First-principles data

Task: estimate the LDA result for layered perovskite La2Ag2Ti3O10.
Answer: cell length a 3.795 Å, c-axis lattice parameter 27.84 Å, density ρ 6.601 g/cc, mean distance to the closest neighbouring atom 1.977 Å, shortest O nearest-neighbour distance 1.737 Å and longest O–neighbour distance in the first coordination sphere 1.949 Å
Experiment gives La2Ag2Ti3O10 (I4/mmm) a = 3.825, c = 28.884 Å (diffraction).

Q: What does PBE give for lanthanum bismuth iron oxide (LaBi2FeO6) in #146?
A: The cell length a is 5.973 Å, the c-axis lattice parameter is 15.03 Å, the density ρ is 7.602 g/cc and the mean distance to the closest neighbouring atom is 2.169 Å.

Q: What does PBEsol give for MnFeB2 in P21/m?
A: The cell length a is 4.023 Å, the cell parameter along the b axis is 2.949 Å, the c-axis lattice parameter is 5.344 Å, the density ρ is 6.936 g/cc, the mean distance to the closest neighbouring atom is 1.961 Å and the angle β between the conventional lattice vectors a and c is 90.06 degrees.

Task: estimate the PBE result for sodium iron silicide (NaFe3Si2) in #74.
Answer: cell length a 7.008 Å, cell parameter along the b axis 9.009 Å and c-axis lattice parameter 5.347 Å

Q: What does PBEsol give for cinnabar mercury(II) telluride (at 3 GPa)?
A: The cell length a is 4.368 Å, the c-axis lattice parameter is 10.02 Å, the density ρ is 9.880 g/cc, the mean distance to the closest neighbouring atom is 2.737 Å, the shortest Hg nearest-neighbour distance is 2.737 Å and the longest Hg–neighbour distance in the first coordination sphere is 3.009 Å.
Experiment gives HgTe (zincblende, F-43m) at ambient pressure a density of 8.12 g/cm³ (300 K).

Q: What does PBEsol give for lutetium cadmium selenide (Lu2CdSe4) in #227?
A: The cell length a is 11.45 Å, the density ρ is 6.889 g/cc and the mean distance to the closest neighbouring atom is 2.674 Å.
Experiment gives it a = 11.5 Å (spinel) and a density of 6.76 g/cm³ (spinel, X-ray density).

Q: What does rev-vdW-DF2 give for MoReSe3Te in #156?
A: The cell length a is 3.411 Å, the c-axis lattice parameter is 12.98 Å, the density ρ is 8.207 g/cc, the mean distance to the closest neighbouring atom is 2.567 Å, the shortest Se nearest-neighbour distance is 2.525 Å and the longest Se–neighbour distance in the first coordination sphere is 2.553 Å.

Task: estimate the PBEsol result for TaSi5Ge6 in #115 (at 4 GPa).
Answer: cell length a 3.842 Å, c-axis lattice parameter 16.95 Å, density ρ 5.025 g/cc, mean distance to the closest neighbouring atom 2.373 Å, shortest Ge nearest-neighbour distance 2.358 Å and longest Ge–neighbour distance in the first coordination sphere 2.509 Å

Task: estimate the PBE result for Pb4SnSeTe4 in #160.
Answer: cell length a 4.571 Å, c-axis lattice parameter 56.05 Å, density ρ 7.548 g/cc and mean distance to the closest neighbouring atom 3.201 Å

Q: What does PBEsol give for intermetallic FeAu2Cu in #12 (at 3 GPa)?
A: The cell length a is 8.722 Å, the cell parameter along the b axis is 2.758 Å, the c-axis lattice parameter is 4.901 Å, the density ρ is 14.67 g/cc, the mean distance to the closest neighbouring atom is 2.677 Å and the average distance from the Fe site to its 12 nearest neighbors is 2.740 Å.

Q: What does PBEsol give for Ca3PSb in #25 (under biaxial strain of -0.75% in the (010) plane)?
A: The cell length a is 4.532 Å, the cell parameter along the b axis is 5.276 Å, the c-axis lattice parameter is 6.968 Å, the density ρ is 2.720 g/cc, the mean distance to the closest neighbouring atom is 2.894 Å and the shortest P nearest-neighbour distance is 2.835 Å.

Q: What does PBE give for GeTaCSn in #25 (at 20 GPa)?
A: The cell length a is 3.028 Å, the cell parameter along the b axis is 3.375 Å, the c-axis lattice parameter is 6.616 Å, the density ρ is 9.441 g/cc, the mean distance to the closest neighbouring atom is 2.177 Å and the shortest Ta nearest-neighbour distance is 2.013 Å.

Task: estimate the PBEsol result for rhombohedral Ba2BiTaO6.
Answer: cell length a 6.072 Å, c-axis lattice parameter 14.59 Å, density ρ 8.133 g/cc, mean distance to the closest neighbouring atom 2.164 Å, shortest Bi nearest-neighbour distance 2.337 Å and longest Bi–neighbour distance in the first coordination sphere 2.337 Å

Q: What does PBE give for LiBiGe2O6 in P4/mmm (at 12 GPa)?
A: The cell length a is 3.699 Å, the c-axis lattice parameter is 7.522 Å, the density ρ is 7.378 g/cc, the mean distance to the closest neighbouring atom is 1.995 Å, the shortest Ge nearest-neighbour distance is 1.782 Å and the longest Ge–neighbour distance in the first coordination sphere is 1.979 Å.

Task: estimate the r2SCAN result for MoTaW2N4 in P2/m (at 2.5 GPa).
Answer: cell length a 5.104 Å, cell parameter along the b axis 3.421 Å, c-axis lattice parameter 5.123 Å, density ρ 14.21 g/cc, mean distance to the closest neighbouring atom 2.135 Å and average distance from the Mo site to its 6 nearest neighbors 2.204 Å

Q: What does rev-vdW-DF2 give for Pb2CdI6 in P3m1?
A: The cell length a is 4.450 Å, the c-axis lattice parameter is 21.19 Å, the density ρ is 5.886 g/cc and the mean distance to the closest neighbouring atom is 3.175 Å.

Q: What does PBE+D3(BJ) give for Hf3V2Se8Te2 in #156 ([1-100] axis strained uniaxially by +0.75%)?
A: The cell length a is 3.643 Å, the c-axis lattice parameter is 30.05 Å, the density ρ is 7.364 g/cc, the mean distance to the closest neighbouring atom is 2.626 Å, the shortest V nearest-neighbour distance is 2.532 Å and the longest V–neighbour distance in the first coordination sphere is 2.551 Å.

Task: estimate the PBE result for NiAs-type PtSn in #194.
Answer: cell length a 4.183 Å, c-axis lattice parameter 5.511 Å, density ρ 12.48 g/cc, mean distance to the closest neighbouring atom 2.768 Å, shortest Sn nearest-neighbour distance 2.781 Å and longest Sn–neighbour distance in the first coordination sphere 2.781 Å
As measured, it has a = 4.111, c = 5.446 Å (niggliite) and a density of 13.18 g/cm³ (niggliite, nickeline group).

Task: estimate the PBE result for cobalt palladium silicide (Co3PdSi4) in #146.
Answer: cell length a 6.389 Å, c-axis lattice parameter 7.957 Å, density ρ 7.005 g/cc and mean distance to the closest neighbouring atom 2.349 Å

Task: estimate the PBEsol result for hafnium tin sulfide (Hf3SnS8) in #121.
Answer: cell length a 6.138 Å, c-axis lattice parameter 12.81 Å, density ρ 6.265 g/cc and mean distance to the closest neighbouring atom 2.480 Å

Q: What does PBEsol give for Mg3Zn2CdS3Se3 in P31m (+2.4% uniaxial strain along [0001])?
A: The cell length a is 6.983 Å, the c-axis lattice parameter is 6.713 Å, the density ρ is 3.802 g/cc, the mean distance to the closest neighbouring atom is 2.418 Å, the shortest Se nearest-neighbour distance is 2.442 Å and the longest Se–neighbour distance in the first coordination sphere is 2.626 Å.

Task: estimate the PBE result for CaMgAsI in #25.
Answer: cell length a 4.542 Å, cell parameter along the b axis 4.788 Å, c-axis lattice parameter 6.862 Å, density ρ 2.962 g/cc and mean distance to the closest neighbouring atom 2.757 Å

Task: estimate the PBE result for nickel hydride (Ni2H) in #166 ([0001] axis strained uniaxially by +0.5%).
Answer: cell length a 2.558 Å, c-axis lattice parameter 12.63 Å, density ρ 8.243 g/cc, mean distance to the closest neighbouring atom 1.833 Å, shortest H nearest-neighbour distance 1.833 Å and longest H–neighbour distance in the first coordination sphere 1.833 Å

Q: What does PBEsol give for SnGeSi2O8 in #10 (under biaxial strain of +1.5% in the (001) plane)?
A: The cell length a is 4.462 Å, the cell parameter along the b axis is 2.917 Å, the c-axis lattice parameter is 8.705 Å, the density ρ is 5.504 g/cc, the mean distance to the closest neighbouring atom is 1.836 Å and the shortest Ge nearest-neighbour distance is 1.908 Å.

Task: estimate the PBEsol result for tungsten molybdenum oxide (WMoO6) in #63 (under biaxial strain of -1.5% in the (001) plane).
Answer: cell length a 7.398 Å, cell parameter along the b axis 7.824 Å, c-axis lattice parameter 7.510 Å, density ρ 5.742 g/cc, longest Mo–neighbour distance in the first coordination sphere 1.905 Å and (001) out-of-plane strain 0.559 %

Task: estimate the r2SCAN+D3(BJ) result for Hg2SO4 in P2/c (-2% biaxial strain in the (001) plane).
Answer: cell length a 6.210 Å, cell parameter along the b axis 4.306 Å, c-axis lattice parameter 8.596 Å, density ρ 7.199 g/cc, mean distance to the closest neighbouring atom 1.681 Å and shortest O nearest-neighbour distance 1.455 Å
When Hg2SO4 (P2/c) is measured, a = 6.28, b = 4.427, c = 8.367 Å (X-ray diffraction, on the paper's own axes).

Task: estimate the LDA result for ruthenium niobium oxide (RuNbO4) in #65 ([100] axis strained uniaxially by +1.2%).
Answer: cell length a 6.522 Å, cell parameter along the b axis 6.554 Å, c-axis lattice parameter 3.055 Å, density ρ 6.560 g/cc, mean distance to the closest neighbouring atom 1.986 Å and shortest Ru nearest-neighbour distance 1.983 Å

Q: What does PBE give for Ge5C3 in #38 (at 10 GPa)?
A: The cell length a is 3.221 Å, the cell parameter along the b axis is 6.896 Å, the c-axis lattice parameter is 10.14 Å, the density ρ is 5.885 g/cc, the mean distance to the closest neighbouring atom is 1.937 Å and the shortest Ge nearest-neighbour distance is 1.956 Å.

Q: What does PBE+U give for intermetallic MgGd3Ni14 in #160?
A: The cell length a is 4.920 Å and the c-axis lattice parameter is 35.86 Å.

Q: What does PBEsol give for an ultrathin sheet of BiInSb2Te6?
A: The cell length a is 4.259 Å, the cell parameter along the b axis is 7.343 Å, the mean distance to the closest neighbouring atom is 2.976 Å, the height difference Δz between the highest and lowest atoms is 7.340 Å, the shortest Bi nearest-neighbour distance is 2.977 Å and the longest Bi–neighbour distance in the first coordination sphere is 3.224 Å.

Q: What does PBEsol give for KTi2CP in #99 (under biaxial strain of -0.75% in the (110) plane)?
A: The cell length a is 4.020 Å, the c-axis lattice parameter is 6.563 Å, the density ρ is 2.784 g/cc, the mean distance to the closest neighbouring atom is 2.301 Å, the shortest C nearest-neighbour distance is 2.077 Å and the longest C–neighbour distance in the first coordination sphere is 2.077 Å.

Q: What does PBEsol give for intermetallic CoFe in #8 ([100] axis strained uniaxially by +0.8%)?
A: The cell length a is 8.922 Å, the cell parameter along the b axis is 2.778 Å, the c-axis lattice parameter is 5.580 Å, the density ρ is 8.715 g/cc, the mean distance to the closest neighbouring atom is 2.410 Å and the shortest Fe nearest-neighbour distance is 2.404 Å.
When unstrained CoFe (wairauite, Pm-3m) is measured, the density is 8.23 g/cm³ (calculated from X-ray cell).